Li2GaBS4 (space group I-4, no. 82) was studied in r²SCAN+rVV10, where its crystal density equals 2.68 g/cm³, its energy relative to competing phases equals 14 meV per atom and its E_coh per atom equals 4.16 eV/atom.

Within r²SCAN+rVV10, the (201) surface of La4GeTe3 (space group Cmmm) is found to have a surface energy γ of 0.66 J/m2.

Within hybrid DFT (HSE06), Li2PdO3 (space group C2/m, no. 12) is found to have a calculated band gap of 3.29 eV. Experiment gives Li2PdO3 (C2/m) a band gap of 2.29 eV (UV-vis diffuse reflectance).

Within Meep, on r²SCAN, CuAl (space group Pm-3m, no. 221) is found to have a wire-grid polarizer extinction ratio at 193 nm of 12.6 dB and a wire-grid polarizer transmittance at 193 nm of 28 %.

Within Boltzmann equation in r²SCAN, ZnIn2GeN4 (space group Pc, no. 7) (temperature: 300) is found to have an isotropic average of the lattice thermal conductivity tensor at 300 K (Boltzmann transport, r2SCAN meta-GGA) of 36.53 W/mK, a smallest principal value of the lattice thermal conductivity tensor at 300 K from the Boltzmann transport equation with r²SCAN of 32.75 W/mK, a κ_L,max/κ_L,min at 300 K (r2SCAN, BTE) of 1.22, an average frequency-normalised phonon linewidth at 300 K (Boltzmann transport, r2SCAN) of 0.42 % and an off-diagonal share of the lattice thermal conductivity at 300 K from r2SCAN Boltzmann transport of 0.31 %.

Within r²SCAN, for the best-conducting or the mean polarisation, PdTe4 (space group Pmna) (remark: above a zero of ε1 at 0.81 eV that is too damped to count) is found to have a lowest plasmon energy for the most conductive or the average polarisation of 17.42 eV.

Within DFT (r2SCAN), HfCu2 (space group Imma) is found to have a magnetization M of 0.00 Bohr magnetons per atom.

Within DFT (r2SCAN), LiTiO2 (space group I41/amd) is found to have a largest site-resolved magnetic moment of 0.29 Bohr magnetons, a spontaneous magnetization of 0.00 T, an absolute spin polarisation at the Fermi level of 0.00 % and a min(E_non-FM) − E_FM of -5 meV per magnetic atom.

MgCN2 (space group R-3m, no. 166) (temperature: 300) was studied in Boltzmann equation in the hybrid HSE06, where its average κ_L at 300 K (HSE06, BTE) equals 21.59 W/mK, its κ_L along the lowest-κ direction at 300 K (HSE06, BTE) equals 19.36 W/mK, its max/min LTC anisotropy at 300 K (DFT-HSE06 + BTE) equals 1.34, its mean ratio of phonon linewidth to phonon frequency at 300 K from the Boltzmann equation with HSE06 force constants equals 1.20 % and its coherence fraction κ_C/κ_L at 300 K (HSE06, BTE) equals 1.22 %.

Cu2MgSiS4 (space group I-42m, no. 121) was studied in an optimally tuned hybrid with spin-orbit coupling, where its calculated band gap equals 3.35 eV. When Cu2MgSiS4 (orthorhombic, Pmn21) is measured, the band gap is 3.2 eV.

Within DFT (r2SCAN), Sr2Ir (space group Fm-3m, no. 225) is found to have a smallest eigenvalue of the plasma frequency tensor of 3.36 eV, a middle principal plasma frequency normalised by the highest of 1, a flat-surface solar absorptance of 55 %, a visible light transmission (VLT) at 200 nm film thickness of 0.00 %, a −Re(ε)/Im(ε) at a wavelength of 555 nm of 0.00 and a reflectance at 555 nm of 33 %.

Within r²SCAN+D4, Sc2CI2 (space group R-3m) is found to have a magnetization M of 0.00 Bohr magnetons per atom.

Cs2Li2As (space group R-3m) was studied in rev-vdW-DF2, where its magnetization M equals 0.00 Bohr magnetons per atom.

Within r²SCAN's bands fitted to HSE06's (with spin-orbit coupling), GeSi2Se6 (space group C2/c, no. 15) is found to have a band gap used in the calculation (HSE06 with spin-orbit coupling) of 2.08 eV.

Cs2CrO4 (space group Pnma) was studied in hybrid DFT (HSE06), where its calculated smallest direct band-gap energy E_g,dir equals 4.68 eV.

Lu3SeS2 (space group P-3m1) was studied in DFT (r2SCAN), where its magnetization M equals 0.00 Bohr magnetons per atom.

Within DFT (r2SCAN), Cu8Al (space group I4/mmm) is found to have a volume per atom of 11.7 Å^3/atom.

Within DFT (r2SCAN), the (111) Ca2PtO4 surface (space group Pbam, no. 55) is found to have a surface energy γ of 1.52 J/m2.

Li4V3OF11 (space group P1) was studied in Boltzmann equation in r²SCAN+U (remark: without scattering by spins), where its κ_lat anisotropy ratio (max/min) at 300 K from BTE calculations using r2SCAN with a Hubbard U correction equals 1.32, its κ_lat along the lowest-conductivity axis (T = 300 K, BTE, r²SCAN+U) equals 1.78 W/mK, its average lattice thermal conductivity at 300 K from the Boltzmann transport equation with r2SCAN+U equals 2.10 W/mK and its mean phonon thermal conductivity κ_ph at 300 K and 50 nm grain size calculated using r2SCAN with a Hubbard U correction equals 1.7 W/mK.

Within DFT (r2SCAN), ScHfPd6 (space group P4/mmm) is found to have a modulus of rigidity (G) of 83 GPa and a Young's modulus of elasticity of 216 GPa.

BaRhCd (space group Pnma, no. 62) was studied in DFT (r2SCAN), where its crystal density equals 7.73 g/cm³, its energy relative to competing phases equals 46 meV per atom, its E_coh per atom equals 3.13 eV/atom and its electronic DOS g(E_F) equals 0.46 per eV per atom.

Ag3Te2 (space group P-421m, no. 113) was studied in r²SCAN+rVV10, where its magnetization M equals 0.00 Bohr magnetons per atom.

Sc3Zn2Al (space group Cmmm, no. 65) (gap: HSE06) was studied in PBEsol, with independent particles, where its absorber thickness for OD = 3 at λ = 193 nm equals 39 nm, its film n at 193 nm equals 1.11 and its imaginary part of the film's refractive index at 193 nm equals 2.81.

Within DFT (r2SCAN), Ag6MnTaSe8 (space group F-43m, no. 216) is found to have a phonon mean-free-path at a normalised accumulated thermal conductivity of 0.5 at 300 K (Peierls–Boltzmann equation, r²SCAN) of 35.6 nm and a four-phonon scattering fraction for heat-carrying modes at 300 K from the Boltzmann transport equation with r2SCAN of 34.5 %.

Within rev-vdW-DF2, Sc2N (space group R-3m, no. 166) is found to have a formation energy per atom of -1.41 eV/atom.

sulvanite Cu3NbTe4 (space group P-43m, no. 215) (temperature: 300) was studied in DFT (PBEsol), where its largest principal value of the PBEsol BTE lattice thermal conductivity tensor at 300 K equals 5.53 W/mK, its orientation-averaged κ_ph at 300 K with all elements monoisotopic, from PBEsol Boltzmann transport equals 5.63 W/mK, its four-phonon scattering fraction for heat-carrying phonons at 300 K (BTE, PBEsol) equals 10.4 %, its Λ_50 (PBEsol phonon BTE, 300 K) equals 78.3 nm, its PBEsol lattice thermal conductivity κ_a at T = 300 K from the Peierls–Boltzmann equation equals 5.53 W/mK and its PBEsol phonon thermal conductivity in the b direction at 300 K from Boltzmann transport theory equals 5.53 W/mK.

Within DFT (r2SCAN), HfIn (space group R-3m, no. 166) is found to have a calculated band gap of 0.00 eV.

Within DFT (r2SCAN), CeOs2Si2 (space group I4/mmm, no. 139) (no spin) is found to have a formation energy per atom of -0.76 eV/atom.

the (11-20) wurtzite TlAs surface was studied in DFT (r2SCAN), where its electron work function equals 4.80 eV.

AsSeS (space group P21/c, no. 14) was studied in hybrid DFT (HSE06), where its calculated band gap equals 1.35 eV.

ordered InAs0.5P0.5 (space group I-42d, no. 122) was studied in strained cells' stresses (r²SCAN+rVV10), where its longitudinal (P-wave) modulus fed into AMSET equals 107 GPa.

Ti3ZnO (space group Pm-3m, no. 221) was studied in DFT (r2SCAN), where its crystal density equals 5.47 g/cm³, its energy relative to competing phases equals 66 meV per atom, its E_coh per atom equals 4.91 eV/atom and its electronic DOS g(E_F) equals 0.40 per eV per atom.